Simulation summary

Crystal; Symmetry; lab value; Functional; Remark; V/N [Å³/atom]
IrF4; Fdd2; -; rev-vdW-DF2; open d shells are described poorly without a U; 12.9
tantalum fluoride TaF5; C2/m; volume 14.23 Å³/atom (diffraction); rev-vdW-DF2; has imaginary modes; 14.7
Al; Fm-3m; volume 16.60 Å³/atom (diffraction); DFT (PBEsol); -; 16.2
Pt-Al compound Pt8Al21; I41/a; -; rev-vdW-DF2; -; 15.7
AlI3; P21/c; volume 41.17 Å³/atom (diffraction); rev-vdW-DF2; -; 41.8
vanadium fluoride VF4; P21/c; volume 12.83 Å³/atom (diffraction); rev-vdW-DF2; "has imaginary modes; open d shells are described poorly without a U"; 12.8
zirconium bromide ZrBr4; P2/c; -; rev-vdW-DF2; has imaginary modes; 32.9
Ru-Al compound Ru2Al3; I4/mmm; -; rev-vdW-DF2; -; 13.7
Mo-Al compound MoAl4; Cm; -; rev-vdW-DF2; -; 16.1
γ-Nb4N3; I4/mmm; -; rev-vdW-DF2; -; 11.9
Ni-Al compound Ni3Al4; Ia-3d; -; rev-vdW-DF2; -; 13.1
Co3C; Pnma; -; rev-vdW-DF2; -; 9.0